| Compound | Symmetry | Case | Functional | Remark | Result | measured |
|---|---|---|---|---|---|---|
| Ga4AlN5 | I-4m2 | - | hybrid DFT (HSE06) | - | calculated direct band gap 3.408 eV | Al0.2Ga0.8N (alloy, P63mc): optical gap 3.88 eV (film, n-type, on sapphire, from transmission cut-off near 320 nm, nominal composition, optical transmission) |
| Zn6SeTe5 | P-4m2 | - | TASK | - | calculated direct band gap 2.568 eV | - |
| rock-salt CaO | Fm-3m | -3% biaxial strain in the (111) plane | MS0 | - | calculated direct band gap 4.629 eV | unstrained CaO (NaCl structure, Fm-3m): smallest direct gap 6.88 eV (2 K, at X) |
| SiC | P3m1 | +1.5% uniaxial strain along [11-20] | HISS | - | calculated direct band gap 4.438 eV; strain energy 3.669 meV atom⁻¹; axial stress under uniaxial loading (tensile positive) 7.657 GPa | unstrained SiC (cubic, F-43m): smallest direct gap 6.0 eV (300 K) |
| ordered Sn0.1Ge0.3Si0.6 | I-4m2 | - | hybrid DFT (HSE06) | - | calculated direct band gap 0.867 eV; directional harmonic mean hole mass ⟨1/m_h*⟩⁻¹ 0.175 m₀ | - |
| Mg2BeO3 | Cc | - | r2SCAN+D3(BJ)-ATM | - | calculated direct band gap 5.014 eV | - |
| rhombohedral LaGaO3 | - | at 15 GPa | DFT (LDA) | - | calculated direct band gap 4.575 eV | LaGaO3 (orthorhombic perovskite, Pnma) at ambient pressure: band gap 4.4 eV |
| Mg2CdZn2O5 | R3m | - | hybrid DFT (HSE06) | - | calculated direct band gap 2.184 eV; directional harmonic mean hole mass ⟨1/m_h*⟩⁻¹ 0.973 m₀ | - |
| InGa2AlP4 | I-4 | - | hybrid DFT (HSE06) | - | calculated direct band gap 2.379 eV | - |
| SrGeTeO6 | P312 | - | GW (G₀W₀@r2SCAN) | - | calculated direct band gap 6.240 eV | - |
| MgZnSSe | Pmm2 | - | SCAN0 | - | calculated direct band gap 4.148 eV | - |
| HgZnSSe | P63mc | - | N12-SX | - | calculated direct band gap 1.253 eV | - |
| Na3VS2Se2 | Fmm2 | - | r2SCAN+rVV10 | - | calculated direct band gap 0.960 eV | - |
| In2GaAl2N5 | R3m | - | HISS | - | calculated direct band gap 2.741 eV; directional harmonic mean hole mass ⟨1/m_h*⟩⁻¹ 0.598 m₀ | - |
| Hg3Te2Cl2 | I213 | - | B3LYP | - | calculated direct band gap 3.301 eV | smallest direct gap 2.82 eV (295 K, absorption edge) |
| Be3ZnSeTe3 | Pm | +2% biaxial strain in the (100) plane, other dimensions held | hybrid DFT (HSE06) | - | calculated direct band gap 2.363 eV; strain energy 8.172 meV atom⁻¹; direction-averaged in-plane stress σ_ip (positive for tension) 2.773 GPa | - |
| Pb4CdSTe4 | R3m | - | hybrid DFT (HSE06) | - | calculated direct band gap 1.009 eV | - |
| Pb4SnSTe4 | R-3m | - | B3PW91 | - | calculated direct band gap 1.096 eV | - |
| MgBeSe2 | I-42d | - | r2SCANh | - | calculated direct band gap 3.794 eV | - |
| SbGa3N3As | Cm | - | DFT (LDA) | doubtful: the gap is so narrow that the bands may be crossed or inverted | calculated direct band gap 0.059 eV | - |
| LiCaP | P4/nmm | - | r2SCAN0 | - | calculated direct band gap 2.770 eV | - |
| ordered MgS0.5Se0.5 | P-4m2 | +1.2% uniaxial strain along [001] | DFT (LDA) | - | calculated direct band gap 2.706 eV | - |
| SrZrO3 | Imma | - | HISS | - | calculated direct band gap 6.150 eV | - |
| Bi2O2Te | I4/mmm | -1.6% biaxial strain in the (110) plane | hybrid DFT (HSE06) | - | calculated direct band gap 1.656 eV; strain energy 5.397 meV atom⁻¹; direction-averaged in-plane stress σ_ip (positive for tension) -2.785 GPa | - |